First-principles data

With MACE-MPA-0 (machine-learned potential), we obtain for Ni2 Ru3 in P-3m1 a V/N of 13.9 A^3/atom.
With PBE, we obtain for antifluorite K₂S a V/N of 34.3 A^3/atom. Experimentally, it has a volume of 33.65 Å³/atom (diffraction).
Calculations on α-Sn in Fd-3m with MS2 yield a V/N of 34.7 A^3/atom. When it is measured, the volume is 34.19 Å³/atom (diffraction).
Calculations on double perovskite Cs2AgInBr6 in Fm-3m with MACE-MPA-0 (machine-learned potential) yield a V/N of 35.5 A^3/atom.
Calculations on As2 Bi1 O10 Sb1 in P-1 (biaxial ε_∥ = +2%, (100) plane) with MACE-MPA-0 (machine-learned potential) yield a V/N of 15.2 A^3/atom.
Calculations on Hf1 Se6 Sn1 W1 in P3m1 with rev-vdW-DF2 yield a V/N of 23.8 A^3/atom.
With EAM (force field), we obtain for Al2 Cu2 Pt1 in R3m (remark: doubtful: it relaxed to a cell whose proportions differ from the given one's by over 8%) a V/N of 14.1 A^3/atom.
Calculations on Nb1 Re3 S4 Se4 in Pm with PBE+D3(BJ) yield a V/N of 18.7 A^3/atom.